PET-OMat-S (machine-learned potential) gives Sn4S3Te [Cmmm] (at 2 GPa) a volume of 26 Å³ per atom.
MACE-MPA-0+D3(BJ) (machine-learned potential) gives SnCl3Br [Pmn21] (at 2 GPa) a volume of 29 Å³ per atom.
HSE06 gives Sc8ZrN6 [R-3] a volume of 14 Å³ per atom.
LDA gives BaRhCoSnSi [Imm2, No. 44] a volume of 20 Å³ per atom.
LDA gives ScSi2 [I4/mmm] a volume of 16 Å³ per atom. Experimentally, ScSi2 (P6/mmm) has a volume of 14.97 Å³/atom (diffraction).
CHGNet 0.3.0 (machine-learned potential) predicts that Sr₂UNiO₆ [Fm3̄m, No. 225] has a volume of 14 Å³ per atom.
PET-MAD-S 1.6 (machine-learned potential) gives BaCdAsF [P4/nmm] a volume of 23 Å³ per atom.
PBEsol gives TiPdNiAl [P6̄m2, No. 187] ((101̄0)-plane biaxial strain: +1%) a volume of 14 Å³ per atom.
r2SCAN gives Ni₂CuSb [P4/mmm, No. 123] a volume of 13 Å³ per atom.
LDA predicts that Hg₃ZnS₂Te₂ [P3m1, No. 156] has a volume of 27 Å³ per atom.
rev-vdW-DF2 gives zincblende HgO (remark: doubtful) a volume of 18 Å³ per atom. Measurements on HgO (Imm2) find a volume of 16.13 Å³/atom (diffraction).
r2SCAN gives Ba₂PtNiO₆ [Fm3̄m, No. 225] a volume of 13 Å³ per atom.